Calculated properties

SCAN predicts that a neutral boron antisite on the phosphorus site in boron subphosphide (R-3m) (28-atom cell) (remark: doubtful: the moment doesn't fit the electron count, so bands are partly filled on this k-mesh) has a net spin moment of the cell of 1.441 μB and a largest spin moment on one atom of 0.092 μB.
PBEsol predicts that CSi3 (R3m) has a formation energy of 0.27 eV/atom.
PBE predicts that InTaS2Se2 (P21/c) has a density of states within about 0.4 eV of the Fermi level of 0.331 states/eV per atom.
vdW-DF gives a neutral indium antisite on the phosphorus site in rock-salt indium phosphide (32-atom cell) a density of states within about 0.4 eV of the Fermi level of 0.383 states/eV per atom.
PBE gives ordered InSe0.5S0.5 (R3m) (remark: doubtful: it includes the strain energy of another functional's geometry) a formation energy of -0.52 eV/atom.
WC predicts that ordered Si0.25Ge0.75O2 (Immm) has a calculated widest gap near the Fermi level of 1.633 eV and a calculated gap between filled and empty levels of 1.633 eV.
PBE predicts that VMoAs2 (P-3m1) has a formation energy of -0.34 eV/atom.
PBE gives a neutral vacancy on the gallium sublattice in GaAl3P2Sb2 (P-4m2) (32-atom cell) a mean outward shift of the defect site's first shell of neighbours of -0.379 Å and a largest shift of a host atom of 0.388 Å.
PBEsol gives defect stannite zinc indium selenide (I-42m) a calculated band gap of 0.80 eV. In experiments on ZnIn2Se4 (I-42m), the band gap is 2.0 eV (film, 295 K, optical absorption).
LDA predicts that a (001) slab of rutile vanadium dioxide (5.6 Å film) has a magnetic moment of 0.32 μB/atom.
revTPSS predicts that a (11-20) slab of CdSnMoO6 (P312) (5.3 Å film) has a calculated band gap of 2.63 eV.
LDA predicts that lead incorporated on the tin sublattice in ordered Si0.5Ge0.25Sn0.25 (P-4m2) (under +2.4% of biaxial strain in the (001) plane, 25% Pb) has a lattice constant a of 4.144 Å, a lattice constant c of 5.670 Å, a mean distance from the doped site to its 4 nearest neighbours of 2.605 Å and a change in volume per atom of 0.778 %.
PBEsol gives a (100) slab of Ni2Au (C2/m) (19.6 Å film) a density of states within about 0.2 eV of the Fermi level of 1.557 states/eV per atom, a spin polarisation near the Fermi level of -74.99 % and a largest spin moment on one atom of 0.689 μB.
PBE gives neutral interstitial lithium in Sc2AlN3 (Immm) (30-atom cell, from the pure elements) a formation energy of 2.41 eV.
LDA predicts that a (11-20) slab of wurtzite boron phosphide (9.5 Å film) has an ionization potential of 5.68 eV.
PBE predicts that a neutral vacancy on the titanium sublattice in ordered Hf0.75Ti0.25N (Pm-3m) (32-atom cell, from the pure elements) has a formation energy of 1.69 eV.
PBE predicts that a (110) slab of thortveitite-type indium germanate (C2/m) (10.5 Å film) has an electron affinity of 5.61 eV.
PBEsol predicts that Th2S3-type titanium(III) oxide has a volume of 8.9 Å³/atom. As measured, Ti2O3 (R-3c) has a volume of 10.44 Å³/atom (diffraction).
PBEsol gives a (11-20) slab of molybdenum phosphide (P-6m2) (4.8 Å film) (remark: doubtful) a density of states within about 0.2 eV of the Fermi level of 0.405 states/eV per atom.
LDA predicts that thallium(I) iodide (Cmcm) (remark: doubtful: it includes the strain energy of another functional's geometry) has a formation energy of -0.79 eV/atom. In the lab, TlI (Cmcm) shows a formation enthalpy of -123.8 kJ/mol (298 K).
rev-vdW-DF2 predicts that Sn2Ge2S3Te (Pm) has a formation energy of -0.36 eV/atom.
PBEsol gives a (100) slab of YSc2InN4 (I-4m2) (6.9 Å film) a surface energy of 1.08 J/m2.
vdW-DF2 gives a (100) slab of IrPtGeSi (Pmn21) (7.2 Å film) a density of states within about 0.2 eV of the Fermi level of 0.496 states/eV per atom.
PBEsol predicts that a (10-10) slab of cobalt(II) telluride (P63/mmc) (6.7 Å film) has a surface energy of 0.68 J/m2.